Calculated properties

Calculations on PaAs2 (No. 129) with r²SCAN yield a mean Bader charge (Pa) of 1.83 e and a mean Bader charge (As) of -0.92 e.
Calculations on Ti6Sb2S (No. 189) with r²SCAN yield a computed band gap of 0.00 eV.
With r²SCAN, we obtain for Ca5Si2Bi (No. 140) an elastic constant (C11) of 90.1 GPa, an elastic constant (C12) of 21.9 GPa, an elastic constant (C13) of 23.3 GPa, an elastic constant (C33) of 64.7 GPa, an elastic constant (C44) of 34.8 GPa and an elastic constant (C66) of 38.0 GPa.
Calculations on C14H16Cl2N2O6 (No. 2) with r²SCAN+rVV10 yield a field gradient Vzz (N) of -5.91 ×10²¹ V/m², a field gradient's asymmetry (N) of 0.37, a quadrupole coupling size (N) of 2.92 MHz, a highest NQR line (N) of 2.46 MHz, a field gradient Vzz (Cl) of 36.8 ×10²¹ V/m² and a field gradient's asymmetry (Cl) of 0.14.
Calculations on La2Pd3Zn5 (Ibam) with r²SCAN yield an interband ε2 (3 eV) of 7.9 and an interband ε2 (5 eV) of 5.6.
Calculations on ErV2Ga4 (I4/mmm) with r²SCAN yield a volume of 16.3 Å³ per atom. Experimentally, it has a volume of 16.22 Å³/atom (diffraction).
Calculations on ScMgRhAu (No. 216) with r²SCAN yield a colour CIELAB (L*) of 72, a colour CIELAB (a*) of 10, a colour CIELAB (b*) of 4 and a colour CIELAB (C*) of 10.
Calculations on Zr2NbIn (No. 123) with r²SCAN yield a nearest neighbours (Zr–Nb) of 2.97 Å and a nearest neighbours (Zr–In) of 3.09 Å.
With r²SCAN+U+rVV10, we obtain for VF3·2H2O (No. 14) an electron mass (along [101]) of 13 m_e.
Calculations on CsRbGd2Te4 (P-6m2) with r²SCAN+rVV10 yield a mean Bader charge (Cs) of 0.75 e, a mean Bader charge (Rb) of 0.78 e, a mean Bader charge (Gd) of 1.78 e and a mean Bader charge (Te) of -1.27 e.
Calculations on Sr2CoTcO6 (No. 2) with r²SCAN+U yield an electron density of states mass of 6.4 m_e, an effective density of conduction states at 300 K of 4.1e+20 per cm³, a distance to the next conduction band of its spin of 0.01 eV, a hole mass of 4.3 m_e, a hole density of states mass of 7.0 m_e and an effective density of valence states at 300 K of 4.6e+20 per cm³.
Calculations on SrNiRuP2 (No. 119) with r²SCAN yield a nearest neighbours (Ni–P) of 2.29 Å, a nearest neighbours (Ru–P) of 2.29 Å and a nearest neighbours (Sr–P) of 3.24 Å.
Calculations on Ba3YSn2O9 (No. 164) with r²SCAN yield a volume of 15.1 Å³ per atom.
Calculations on Rb5Ce2Cl12 (No. 12) with r²SCAN+U yield a states at the Fermi level of 0.58 per eV per atom.
With r²SCAN+rVV10, we obtain for K3WOS3Cl (No. 29) a bulk modulus of 22 GPa.
Calculations on Ca3La2 (No. 166) with r²SCAN yield a magnetic moment of 0.00 μB per atom.
Calculations on PbNiAtO6 (No. 149) with r²SCAN+U yield a largest spin moment within a sphere of 1.69 μB.
Calculations on Ba2CaNpO6 (No. 14) with r²SCAN+U yield a nearest neighbours (Np–O) of 2.07 Å, a nearest neighbours (Ca–O) of 2.32 Å and a nearest neighbours (Ba–O) of 2.70 Å.
With r²SCAN, we obtain for Fe5Co3 (No. 229) (remark: metallic, and in good metals electrons carry most of the heat) a bulk over shear modulus of 1.68, a longitudinal sound speed of 6.67 km/s, a transverse sound speed of 3.84 km/s, a mean sound speed of 4.26 km/s, a Debye temperature of 564 K and a minimum lattice thermal conductivity of 1.6 W/(m K).
With r²SCAN, we obtain for YPdTeO6 (No. 163) a field gradient Vzz (Y) of -3.79 ×10²¹ V/m², a field gradient's asymmetry (Y) of 0.79, a field gradient Vzz (Te) of -4.06 ×10²¹ V/m², a field gradient's asymmetry (Te) of 0.55, a field gradient Vzz (O) of -12.8 ×10²¹ V/m² and a field gradient's asymmetry (O) of 0.49.
Calculations on CaAu2 (P6/mmm) with r²SCAN yield a mean Bader charge (Ca) of 1.47 e and a mean Bader charge (Au) of -0.73 e.
Calculations on YAg2Al2 (P4/nmm) with r²SCAN yield an interband ε2 (0.5 eV) of 50, an interband ε2 (0.75 eV) of 35, an interband ε2 (1 eV) of 26, an interband ε2 (1.25 eV) of 18, an interband ε2 (1.5 eV) of 15 and an interband ε2 (2 eV) of 7.8.
Calculations on Y2PdAu3Ge4 (P-4m2) with r²SCAN yield a colour CIELAB (L*) of 79, a colour CIELAB (a*) of 0.00, a colour CIELAB (b*) of 4 and a colour CIELAB (C*) of 4.
With r²SCAN+U, we obtain for RbMnNpO6 (No. 149) a field gradient Vzz (Rb) of -6.39 ×10²¹ V/m², a field gradient's asymmetry (Rb) of 0.00, a quadrupole coupling size (Rb) of 20.6 MHz, a highest NQR line (Rb) of 10.3 MHz, a field gradient Vzz (Mn) of -0.34 ×10²¹ V/m² and a field gradient's asymmetry (Mn) of 0.00.